Simulation summary

monoclinic IrAl3 (space group C2/m, No. 12) / DFT-PBE / ρ 7.653 g/cm^3 / mean NN distance 2.622 angstrom / lattice parameter a 8.881 angstrom / b lattice parameter 2.932 angstrom / cell length c 4.601 angstrom / β angle of the conventional unit cell 98.39 deg
cubic cesium hexabromoselenate (space group Fm-3m, No. 225) / DFT-PBE / ρ 3.969 g/cm^3 / mean NN distance 2.909 angstrom / lattice parameter a 11.13 angstrom / average distance from the Cs site to its 12 nearest neighbors 3.939 angstrom
B1 germanium carbide / DFT-PBEsol / ρ 6.858 g/cm^3 / mean NN distance 2.172 angstrom / lattice parameter a 4.344 angstrom / average distance from the Ge site to its 6 nearest neighbors 2.172 angstrom
rhombohedral SnZn4O5 (space group R3m, No. 160) / DFT-PBE / ρ 5.660 g/cm^3 / mean NN distance 2.032 angstrom / lattice parameter a 3.304 angstrom / cell length c 42.85 angstrom / average distance from the Sn site to its 4 nearest neighbors 2.334 angstrom
tetragonal ordered Sc0.6Al0.4N (space group I4/mmm, No. 139) / DFT-PBE / ρ 4.125 g/cm^3 / mean NN distance 2.051 angstrom / lattice parameter a 3.118 angstrom / cell length c 21.43 angstrom / average distance from the Al site to its 6 nearest neighbors 2.135 angstrom
rhombohedral ordered Ga0.5Al0.5N (space group R3m, No. 160), R3m-type order, 12% pairs of dissimilar atoms / DFT-r2SCAN / ρ 4.749 g/cm^3 / mean NN distance 1.909 angstrom / lattice parameter a 3.135 angstrom / cell length c 61.48 angstrom
rhombohedral ordered Al0.5InGa0.5O3 (space group R3, No. 146) / DFT-PBEsol / ρ 6.458 g/cm^3 / mean NN distance 1.974 angstrom / lattice parameter a 5.232 angstrom / cell length c 13.74 angstrom / average distance from the Al site to its 6 nearest neighbors 1.946 angstrom
monoclinic YAl3N4 (space group C2/m, No. 12) / DFT-PBE / ρ 4.487 g/cm^3 / mean NN distance 2.034 angstrom / lattice parameter a 9.968 angstrom / b lattice parameter 3.006 angstrom / cell length c 5.627 angstrom / β angle of the conventional unit cell 97.39 deg
Hf5Si3 (space group P63/mcm) / DFT (LDA) / ρ 11.51 g/cm^3 / mean NN distance 2.675 angstrom / lattice parameter a 7.770 angstrom / cell length c 5.393 angstrom / average distance from the Hf site to its first coordination shell 2.760 angstrom; vs measured: density = 10.8 g/cm³ (D8_8, possibly stabilised by C, N, O or B impurities, X-ray density), a = 7.89, c = 5.55 Å (Mn5Si3 type)
GaB5N4As2 (space group Amm2) / PBE+D3(BJ) / ρ 3.645 g/cm^3 / mean NN distance 1.576 angstrom / lattice parameter a 6.746 angstrom / b lattice parameter 2.870 angstrom / cell length c 15.52 angstrom / average distance from the As site to its 3 nearest neighbors 1.908 angstrom
GaGeInO4 (space group R3m) / DFT-PBEsol / ρ 5.849 g/cm^3 / mean NN distance 2.022 angstrom / lattice parameter a 3.300 angstrom / cell length c 29.00 angstrom / average distance from the Ge site to its 4 nearest neighbors 2.236 angstrom
anatase HfO2 (space group I41/amd) / DFT-PBEsol / ρ 8.476 g/cm^3 / cell length c 10.49 angstrom; vs measured: HfO2 (phase not stated): density = 10.2 g/cm³
NbCoB (space group P-62m) / DFT-PBE / ρ 8.200 g/cm^3 / mean NN distance 2.280 angstrom / average distance from the Co site to its 12 nearest neighbors 2.480 angstrom
CoAg (space group P-6m2) / DFT-PBEsol / ρ 10.04 g/cm^3 / mean NN distance 2.668 angstrom / lattice parameter a 2.668 angstrom / cell length c 4.475 angstrom / average distance from the Ag site to its 12 nearest neighbors 2.693 angstrom
triclinic Mg3Cd2ZnSe6 (space group P1, No. 1), P1-type order, 50% pairs of dissimilar atoms / DFT-PBEsol / ρ 4.429 g/cm^3 / mean NN distance 2.538 angstrom / lattice parameter a 8.006 angstrom / b lattice parameter 8.431 angstrom / cell length c 10.84 angstrom
cubic GdPtHgAg (space group F-43m, No. 216) / DFT-PBE / ρ 12.95 g/cm^3 / mean NN distance 3.019 angstrom / lattice parameter a 6.973 angstrom / average distance from the Ag site to its 8 nearest neighbors 3.019 angstrom
trigonal ZnCd2S2Se (space group P3m1, No. 156) / DFT-PBEsol / ρ 5.031 g/cm^3 / mean NN distance 2.438 angstrom / lattice parameter a 4.067 angstrom / cell length c 9.986 angstrom / average distance from the Zn site to its 4 nearest neighbors 2.432 angstrom
cubic Ca2SnPbO6 (space group Fm-3m, No. 225) / DFT-r2SCAN / ρ 6.008 g/cm^3 / mean NN distance 2.200 angstrom / lattice parameter a 8.218 angstrom / average distance from the Ca site to its 12 nearest neighbors 2.906 angstrom
tetragonal germanium ditelluride (space group P4_2/mnm, No. 136) / DFT-PBE (remark: doubtful) / ρ 5.768 g/cm^3
zinc-blende ZnSe (space group F-43m, No. 216), uniaxial strain ε = +2.4% along [110] / DFT-PBEsol / ρ 5.301 g/cm^3 / mean NN distance 2.443 angstrom / shortest Se–X distance (X in the first shell) 2.443 angstrom / maximum first-shell bond length around selenium 2.456 angstrom / avg. transverse strain ε_T -0.720 %; vs measured: unstrained ZnSe (F-43m): density = 5.26 g/cm³ (theoretical density)
cubic antiperovskite Ca3GeO (space group Pm-3m, No. 221) / DFT-r2SCAN / ρ 3.308 g/cm^3 / mean NN distance 2.553 angstrom / lattice parameter a 4.716 angstrom / average distance from the Ge site to its 12 nearest neighbors 3.334 angstrom; vs measured: a = 4.728 Å (diffraction)
tetragonal ordered PbS0.5Se0.5 (space group P4mm, No. 99) / rev-vdW-DF2 / ρ 7.788 g/cm^3 / mean NN distance 2.979 angstrom / lattice parameter a 4.286 angstrom / cell length c 6.100 angstrom / minimum distance from Pb to any other atom 2.944 angstrom
In3GaP4 (space group Amm2), C2 order / DFT-PBEsol / ρ 4.649 g/cm^3 / mean NN distance 2.453 angstrom / lattice parameter a 4.075 angstrom / b lattice parameter 8.161 angstrom / cell length c 11.56 angstrom
monoclinic TiSiN2O (space group Cc, No. 9) / DFT-r2SCAN / ρ 2.830 g/cm^3 / mean NN distance 1.707 angstrom / lattice parameter a 9.545 angstrom / b lattice parameter 5.802 angstrom / cell length c 5.085 angstrom / β angle of the conventional unit cell 90.26 deg
trigonal Al4B2N3Sb3 (space group P3m1, No. 156) / rev-vdW-DF2 / ρ 4.678 g/cm^3 / mean NN distance 2.120 angstrom / lattice parameter a 3.109 angstrom / cell length c 22.77 angstrom / average distance from the Sb site to its first coordination shell 2.469 angstrom
hexagonal ordered Si0.5Ge0.5 (space group P6_3/mmc, No. 194) / DFT-PBE / ρ 4.540 g/cm^3 / mean NN distance 2.644 angstrom / lattice parameter a 3.833 angstrom / cell length c 5.792 angstrom / minimum distance from Si to any other atom 2.644 angstrom
InLiS (space group P4/mmm) / DFT-PBE / ρ 3.814 g/cm^3 / mean NN distance 2.559 angstrom / lattice parameter a 3.551 angstrom / cell length c 5.309 angstrom / average distance from the S site to its 6 nearest neighbors 2.559 angstrom
rhombohedral TaV2MoS6 (space group R3, No. 146) / DFT-PBE (remark: doubtful) / ρ 5.458 g/cm^3 / mean NN distance 2.413 angstrom / lattice parameter a 5.911 angstrom / cell length c 17.23 angstrom / average distance from the S site to its 4 nearest neighbors 2.442 angstrom
tetragonal ordered Si0.5Sn0.5 (space group I-4m2, No. 119) / DFT-PBE / ρ 4.409 g/cm^3 / mean NN distance 2.571 angstrom / lattice parameter a 4.254 angstrom / cell length c 18.33 angstrom / average distance from the Sn site to its 4 nearest neighbors 2.733 angstrom
orthorhombic NbTi2VSi4 (space group Pmmm, No. 47) / DFT-PBEsol / ρ 5.141 g/cm^3 / mean NN distance 2.552 angstrom / lattice parameter a 3.484 angstrom / b lattice parameter 4.342 angstrom / cell length c 7.513 angstrom / average distance from the Nb site to its 12 nearest neighbors 2.738 angstrom
cubic Li2PbIn (space group Fm-3m, No. 225) / DFT-PBE / ρ 6.591 g/cm^3 / mean NN distance 3.018 angstrom / lattice parameter a 6.969 angstrom / average distance from the Pb site to its 8 nearest neighbors 3.018 angstrom
tetragonal ordered Cs0.5Rb0.5SnCl3 (space group P4/mmm, No. 123) / DFT-PBE / ρ 3.123 g/cm^3 / mean NN distance 3.033 angstrom / lattice parameter a 5.622 angstrom / cell length c 11.25 angstrom / average distance from the Cl site to its 2 nearest neighbors 2.812 angstrom